Calculated properties

BaPb2(CO3)2F2 (R-3m) by r2SCAN → band gap E_g neglecting spin-orbit coupling (r2SCAN) 4.73 eV
Bi6SnTe10 (R-3m) by r2SCAN → band gap E_g neglecting spin-orbit coupling (r2SCAN) 0.67 eV
Ra(OH)Br (Pnma) by r2SCAN → band gap E_g neglecting spin-orbit coupling (r2SCAN) 4.58 eV
C3H3O3N3 (C2/c) by r2SCAN → band gap E_g neglecting spin-orbit coupling (r2SCAN) 5.26 eV
TlYSi2O6 (C2/c) by r2SCAN → band gap E_g neglecting spin-orbit coupling (r2SCAN) 4.68 eV
Ag3InF6 (R-3c) by r2SCAN → band gap E_g neglecting spin-orbit coupling (r2SCAN) 1.33 eV
Cs2TeI2Br4 (I4/mmm) by r2SCAN → band gap E_g neglecting spin-orbit coupling (r2SCAN) 1.61 eV [measured: Cs2TeI2Br4 (alloy, Fm-3m): band gap = 1.73 eV (300 K, UV-vis absorption)]
AgMgVO4 (I-4) by r2SCAN → band gap E_g neglecting spin-orbit coupling (r2SCAN) 2.84 eV
Rb3Sc(AsO4)2 (P-3m1) by r2SCAN → band gap E_g neglecting spin-orbit coupling (r2SCAN) 4.59 eV
Li4MoO5 (P-1) by r2SCAN → band gap E_g neglecting spin-orbit coupling (r2SCAN) 3.14 eV
AgAl(SeO4)2 (C2/m) by r2SCAN → band gap E_g neglecting spin-orbit coupling (r2SCAN) 2.39 eV
AcCoSeO6 (P312) by r2SCAN → band gap E_g neglecting spin-orbit coupling (r2SCAN) 2.20 eV
CsAgZn2Cl6 (C2/c) by r2SCAN → band gap E_g neglecting spin-orbit coupling (r2SCAN) 3.26 eV
Zr3N4 (Fd-3m) by r2SCAN → band gap E_g neglecting spin-orbit coupling (r2SCAN) 0.97 eV [measured: Zr3N4 (cubic (c-Zr3N4), I-43d): band gap = 1.6 eV]
KCuP2Se5 (P2_1/c) by r2SCAN → band gap E_g neglecting spin-orbit coupling (r2SCAN) 1.51 eV
LiYGe2O6 (C2/c) by r2SCAN → band gap E_g neglecting spin-orbit coupling (r2SCAN) 4.43 eV
P15H (P-1) by r2SCAN → band gap E_g neglecting spin-orbit coupling (r2SCAN) 1.61 eV
Cs2RbCdH5 (I4/mcm) by r2SCAN → band gap E_g neglecting spin-orbit coupling (r2SCAN) 2.96 eV
Li2Ga2Se3S (C2) by r2SCAN → band gap E_g neglecting spin-orbit coupling (r2SCAN) 2.89 eV
W3Te2Se4 (P-6m2) by r2SCAN → band gap E_g neglecting spin-orbit coupling (r2SCAN) 0.79 eV
RaLaF5 (C2/c) by r2SCAN → band gap E_g neglecting spin-orbit coupling (r2SCAN) 7.46 eV
CsAg2VO4 (I-42m) by r2SCAN → band gap E_g neglecting spin-orbit coupling (r2SCAN) 1.97 eV
C2H6CuISe (P2_1/c) by r2SCAN → band gap E_g neglecting spin-orbit coupling (r2SCAN) 2.77 eV
RbBa2P5O15 (Pc) by r2SCAN → band gap E_g neglecting spin-orbit coupling (r2SCAN) 6.00 eV